With PET-OMAD-S (machine-learned potential), we obtain for trigonal ordered CdSe₀.₅Te₀.₅ (No. 156) (biaxial ε_∥ = +3%, (11-20) plane) a cell volume per atom of 32.0 Å³ per atom. Calculations on PbFBr (Cmcm) (started as P21/m) with r²SCAN+rVV10 yield a cell volume per atom of 26.5 Å³ per atom. In the lab, PbFBr (P4/nmm) shows a volume of 22.10 Å³/atom (diffraction). With DFT (r2SCAN), we obtain for rhombohedral ordered ScSe₀.₂Te₀.₈ (No. 166) a cell volume per atom of 24.5 Å³ per atom. With DFT (PBEsol), we obtain for tetragonal intermetallic TlGa₂ (No. 139) a cell volume per atom of 21.7 Å³ per atom. Calculations on monoclinic titanium tin platinum sulfide TiSn₂PtS₈ (No. 8) (at 1 GPa) with rev-vdW-DF2 yield a cell volume per atom of 20.3 Å³ per atom. With SevenNet-0 (machine-learned potential), we obtain for triclinic ordered Sr₀.₅Ca₀.₅Cd₂Al₂N₄ (No. 1) a cell volume per atom of 14.0 Å³ per atom. With hybrid DFT (HSE06), we obtain for trigonal strontium indium silicide Sr₂In₆Si (No. 164) a cell volume per atom of 27.3 Å³ per atom. With rev-vdW-DF2, we obtain for trigonal niobium tin selenide NbSn₃Se₈ (No. 156) a cell volume per atom of 25.4 Å³ per atom. With DFT (PBEsol), we obtain for TiRu4NiAl2 (R-3m) a cell volume per atom of 13.1 Å³ per atom. Calculations on hexagonal sodium niobium sulfide NaNbS₂ (No. 187) (biaxial ε_∥ = -1%, (0001) plane) with DFT (PBEsol) yield a cell volume per atom of 17.3 Å³ per atom. Experiment gives unstrained NaNbS2 (P63/mmc) a volume of 17.81 Å³/atom (diffraction). Calculations on Ge3Si3C2 (Pm) (+1.5% biaxial strain in the (001) plane) with PET-MAD-S 1.6 (machine-learned potential) yield a cell volume per atom of 16.5 Å³ per atom. Calculations on orthorhombic intermetallic FeCdIn₅ (No. 40) with optPBE-vdW yield a cell volume per atom of 24.0 Å³ per atom. With SevenNet-0 (machine-learned potential), we obtain for BaPdGa (P21/c) a cell volume per atom of 27.8 Å³ per atom. Calculations on hexagonal intermetallic VPd₃ (No. 194) with MEAM (force field) yield a cell volume per atom of 14.5 Å³ per atom. In the lab, VPd3 (I4/mmm) shows a volume of 14.34 Å³/atom (diffraction). With MACE-MPA-0 (machine-learned potential), we obtain for rhombohedral intermetallic MnIr₂In₄ (No. 166) (remark: not the ground state) a cell volume per atom of 19.4 Å³ per atom. Calculations on Ti8LiPdZn2 (I4/mmm) with DFT (PBEsol) yield a cell volume per atom of 15.7 Å³ per atom.